Within r²SCAN+D3(BJ), NO2 (Im-3) (at 1 GPa) (remark: without LO-TO splitting) is found to have a maximum zone-center phonon frequency (no LO-TO splitting) of 1805 cm⁻¹. When NO2 (Im-3) at ambient pressure is measured, the highest zone-centre phonon is 1724 cm⁻¹ (Raman). Within r2SCAN, Zn2SeTe (P3m1) (remark: without LO-TO splitting) is found to have a maximum zone-center phonon frequency (no LO-TO splitting) of 225 cm⁻¹. Within PBEsol, Ca2RhZn3 (R-3m) (remark: without LO-TO splitting) is found to have a maximum zone-center phonon frequency (no LO-TO splitting) of 218 cm⁻¹. ordered LuInSe2.5S0.5 (Cm) was studied in r²SCAN+D3(BJ) (remark: without LO-TO splitting), where its maximum zone-center phonon frequency (no LO-TO splitting) equals 293 cm⁻¹.